crystal	symmetry	system	theory	remark	ionization potential [eV]	experiment
(110)-oriented α-CsCl surface	-	5.8 Å film	HSE06@PBE	-	6.46	CsCl (Pm-3m): ionisation energy 7.71 eV (photoelectric threshold)
wurtzite AlP	P63mc	(10-10) surface, 10.1 Å film	DFT-PBE	-	5.70	-
(11$\bar{2}$0)-oriented rhombohedral GaAl$_3$P$_3$As surface	R3m	5.8 Å film	DFT-PBEsol	-	5.46	-
rock-salt CaS	Fm-3m	(110) surface, 10.0 Å film	DFT-PBE	-	4.07	-
SnSb2Te4	R-3m	sheet, 2 layers	rev-vdW-DF2	-	4.87	-
(110)-oriented cubic InN surface	-	7.1 Å film	DFT-HSE06	-	5.91	-
(11$\bar{2}$0)-oriented rhombohedral MgTiNi$_2$Bi$_2$ surface	R3m	4.3 Å film	DFT-PBEsol	-	4.17	-
(11$\bar{2}$0)-oriented trigonal ordered Cd$_{0.5}$Zn$_{0.5}$Te surface	P3m1	8.8 Å film	PBE0@PBE	-	6.24	-
(11$\bar{2}$0)-oriented trigonal In$_2$NAs surface	P3m1	3.9 Å film	DFT-PBEsol	-	5.16	-
Sb$_2$Ge$_3$O$_9$	-	2D form	PBEsol+D3	-	6.11	-
(100)-oriented tetragonal NaZnP surface	P4/nmm	6.0 Å film	PBE+D3(BJ)	-	3.83	-
rhombohedral HfZrN$_2$Cl$_2$	R3m	2D form, 1 layer	r2SCAN+rVV10	-	6.93	-
zinc-blende GaP	F-43m	(110) surface, 5.8 Å film	PBE0@PBE	-	6.19	ionisation energy 5.95 eV ((110) face)
rutile GeO2	P42/mnm	(001) surface, 4.3 Å film	DFT-PBEsol	-	6.88	-
(110)-oriented zincblende GaAs surface	-	8.0 Å film	DFT-PBEsol	-	4.99	ionisation energy 5.49 eV ((110) face, photothreshold)
(010)-oriented baddeleyite-type TiO$_2$ surface	-	4.9 Å film	RPBE	-	6.30	TiO2 (anatase, I41/amd): ionisation energy 7.3 eV (valence band maximum relative to vacuum)
wakefieldite (YVO$_4$)	-	(110) slab, 10.1 Å film	LDA+U	-	7.64	-
(110)-oriented β-SiC surface	-	7.7 Å film, hydrogen-capped	DFT-PBE	-	5.11	-
rhombohedral Sb$_2$Te$_3$	R$\bar{3}$m	2D form, 3 layers	DFT (LDA)	-	4.67	-
In2AlAs3	P3m1	(11-20) surface, 8.4 Å film	DFT-PBE	-	5.06	-
(100)-oriented orthorhombic ordered CdS$_{0.5}$Se$_{0.5}$ surface	Pmn2$_1$	6.3 Å film	DFT-r2SCAN	-	5.99	-
(10$\bar{1}$0)-oriented cinnabar-type CdTe surface	P3$_2$21	13.3 Å film	WC	-	4.62	CdTe (F-43m): ionisation energy 5.9 eV (photoemission threshold)
HgZnSeTe	R3m	(11-20) surface, 8.6 Å film	DFT-PBEsol	-	5.30	-
rhombohedral NiClI	R3m	2D form, 1 layer	revPBE	doubtful	4.78	-